Q: What does GW (G0W0 from r2SCAN) give for a (100)-oriented orthorhombic ordered Mg0.5Zn0.5O surface [#51] (film 10.6 angstroms in thickness)?
A: The theoretical Eg^dir is 5.013 eV.
Experiment gives Mg0.5Zn0.5O (alloy, P63mc) a band gap of 4.5 eV (film).

Task: estimate the r²SCAN result for a neutral Cs-on-K antisite in Cs2RbK2CuSb2 [R-3m] (32-atom cell).
Answer: mean radial shift ⟨Δr⟩ of the defect's first neighbours (negative if inward) 0.059 Å and largest displacement magnitude among host-lattice atoms 0.166 Å

Task: estimate the WC result for tetragonal Al8Au [#139].
Answer: density of states within about 0.2 eV of the Fermi energy 0.328 states/eV per atom

Task: estimate the r²SCAN result for tetragonal Ag4Sr4Te3SBr4 [#107].
Answer: cell volume per atom 27.8 Å3/atom

Task: estimate the HSE06 result for the (110) surface of La2OSe2 [Cmc21] (4.0 Å film).
Answer: theoretical band gap 2.54 eV

Task: estimate the r²SCAN result for cubic In3ZnCo4Ir4Hf4 [#215].
Answer: net spin moment 0.20 μ_B/atom

Q: What does r2SCAN+D3(BJ) give for Hg4S2SeTe [Amm2] (remark: doubtful: it includes the strain energy of another functional's geometry)?
A: The ΔEf is -0.19 eV per atom.

Q: What does PET-OMat-S (machine-learned potential) give for LaRhSn2 [Cmcm]?
A: The cell volume per atom is 25.3 Å3/atom.

Q: What does SOGGA give for orthorhombic CuBSSe [#24]?
A: The ΔEf is -0.26 eV per atom.

Task: estimate the r²SCAN result for NaCl-type MgTe.
Answer: theoretical band gap 1.00 eV
In the lab, MgTe (zincblende, F-43m) shows a band gap of 3.4 eV (direct, low temperature).

Q: What does mBEEF give for a neutral O interstitial in SrZn3Ga [I4mm] (25-atom cell)?
A: The density of states within about 0.4 eV of the Fermi energy is 0.334 states/eV per atom.

Q: What does LDA give for the (10-10) surface of In3Se [R-3m] (3.4 Å film) (remark: doubtful)?
A: The density of states within about 0.2 eV of the Fermi energy is 0.326 states/eV per atom.

Task: estimate the PBEsol result for a Mn-for-Cu substitution (site 1 of 2) in monoclinic Cu2RbFrTe2 [#8] (substituted fraction x = 1/12) (remark: doubtful: the moment doesn't fit the electron count, so bands are partly filled on this k-mesh).
Answer: total magnetic moment per cell 4.184 Bohr magnetons and highest spin moment of any atom 3.568 Bohr magnetons

Task: estimate the PBEsol result for a Ge-for-O substitution in rhombohedral NiO [#166] (substituted fraction x = 1/32).
Answer: total magnetic moment per cell 0.000 Bohr magnetons and highest spin moment of any atom 1.322 Bohr magnetons

Task: estimate the PET-OMAD-S (machine-learned potential) result for tetragonal InAgAu2 [#119].
Answer: lowest q = 0 optical phonon frequency ν_opt (minus sign if imaginary) 66.17 cm⁻¹

Task: estimate the PBEsol result for Ba2MgGa2As4 [C2/m].
Answer: cell volume per atom 25.1 Å3/atom

Task: estimate the r2SCAN+D4 result for monoclinic RbK5Br6 [#8].
Answer: cell volume per atom 36.6 Å3/atom

Task: estimate the HSE06 result for a (010)-oriented orthorhombic SnPbS2 surface [#59] (film 5.8 angstroms in thickness).
Answer: theoretical band gap 1.92 eV
Experimentally, bulk SnPbS2 (Pnma) has an optical gap of 1.05 eV.

Q: What does HSE06 give for a (11-20)-oriented hexagonal AlInCr4C2 surface [#187] (film 5.7 angstroms in thickness) (remark: doubtful: it includes the strain energy of another functional's geometry)?
A: The surface energy per unit area is 0.84 J m⁻².

Q: What does rVV10 give for a sheet of WReSSe3 [Pmn21] (2 layers) (remark: doubtful: the cells may differ in a second way, such as a distortion that only some of them made, so their differences needn't come from the stated change)?
A: The density of states within about 0.2 eV of the Fermi energy is 0.463 states/eV per atom.

Task: estimate the HSE06 result for Sr3Cu2Fe2As4 [P-3m1].
Answer: density of states within about 0.4 eV of the Fermi energy 0.155 states/eV per atom, spin polarization near EF -40.83 % and highest spin moment of any atom 3.534 Bohr magnetons

Q: What does MS-B86bl give for rhombohedral ZrHfCS [#160]?
A: The density of states within about 0.4 eV of the Fermi energy is 0.167 states/eV per atom.

Q: What does r2SCAN+SOC give for a (001)-oriented orthorhombic InI2 surface [#52] (film 11.0 angstroms in thickness) (remark: doubtful: it includes the strain energy of another functional's geometry)?
A: The surface energy per unit area is 0.04 J m⁻².

Task: estimate the r²SCAN result for W substituting for Mo in A15 Mo3Si [Pm-3n] (1 in 24).
Answer: density of states within about 0.4 eV of the Fermi energy 0.461 states/eV per atom